* BaPbF2Br2 [P4mm]: PET-MAD-S 1.6 (machine-learned potential) (remark: without LO-TO splitting) highest-frequency Γ mode without LO–TO splitting 265 cm^-1
* Cd3HgTe4 [Pm, No. 6]: DFT (r2SCAN) lowest zone-center optical phonon frequency (negative if imaginary) 20.52 cm^-1
* GaHf2Rh [P4/mmm, No. 123]: DFT (PBEsol) second-order elastic constant C44 43.59 GPa
* Ag3Ni5 [Cmmm, No. 65]: DFT (r2SCAN) mass per unit volume 9.851 g/cm^3, average distance from each atom to its closest neighbor 2.589 Å, cell parameter a 7.445 Å, cell parameter along the b axis 7.579 Å, cell length c 3.687 Å, average of the 12 shortest interatomic distances from the Ni site 2.634 Å
* KORb [R-3m, No. 166]: DFT (PBEsol) polycrystalline shear modulus in the Voigt-Reuss-Hill approximation 11.28 GPa, Hill-averaged Young's modulus 29.87 GPa, second-order elastic constant C11 44.91 GPa, second-order elastic constant C12 18.53 GPa, second-order elastic constant C13 24.94 GPa
* Be2CdTe4Zn [Pm, No. 6]: sX-LDA calculated E_gap 2.20 eV
* GaNSr [P4/nmm, No. 129]: DFT (PBEsol) density of electronic states g(E) within roughly 0.2 eV on either side of the Fermi level 0.173 states/eV per atom, intraband plasma frequency ω_p (isotropic average) 3.429 eV, basal-plane Drude plasma energy ħω_p 3.898 eV, Drude ħω_p (c-axis component) 2.209 eV, direction-averaged resistivity scaling figure of merit (ρ_0λ) 29.85 10⁻¹⁶ Ω m², bulk resistivity × MFP, basal plane 24.61 10⁻¹⁶ Ω m²
* InMgPdRu [F-43m, No. 216], biaxially strained by -2.4% in the (111) plane: r²SCAN+D3(BJ) density of electronic states g(E) within roughly 0.2 eV on either side of the Fermi level 0.371 states/eV per atom, ⟨v_F⟩ 6.241 10⁵ m/s, energy relative to the unstrained structure 18.62 meV atom⁻¹, mean in-plane stress (negative in compression) -8.153 GPa
* NbMoSi4 [C2/m], at 1.5 GPa: SevenNet-l3i5 (machine-learned potential) lowest zone-center optical phonon frequency (negative if imaginary) 162.7 cm^-1
* AuCu4Zr [F-43m, No. 216]: DFT (r2SCAN) bulk resistivity at room temperature 35.8 micro-ohm cm
* Au3LiY4 [P4/mmm, No. 123]: HSEsol (remark: without LO-TO splitting) highest-frequency Γ mode without LO–TO splitting 338 cm^-1
* L12 Ag3In, -1% [111] uniaxial strain: hybrid DFT (HSE06) (remark: doubtful: the k-mesh, or the interpolation on it, may be too coarse) volume per atom 18.6 A^3/atom; vs expt.: unstrained Ag3In (Pm-3m): volume = 17.79 Å³/atom (diffraction)
* Cu2NiSn4 [C2/m, No. 12], -1% [001] uniaxial strain: DFT (PBEsol) (remark: without LO-TO splitting) highest-frequency Γ mode without LO–TO splitting 236 cm^-1
* Sr4ZnCdBi4 [Cm]: DFT (r2SCAN) formation energy -0.86 eV atom⁻¹
* Ga4HfSb4Zr3 [I4mm, No. 107]: DFT (PBEsol) incompressibility 97 GPa
* VZn7 [Fm-3m]: PET-OMat-S (machine-learned potential) volume per atom 14.6 A^3/atom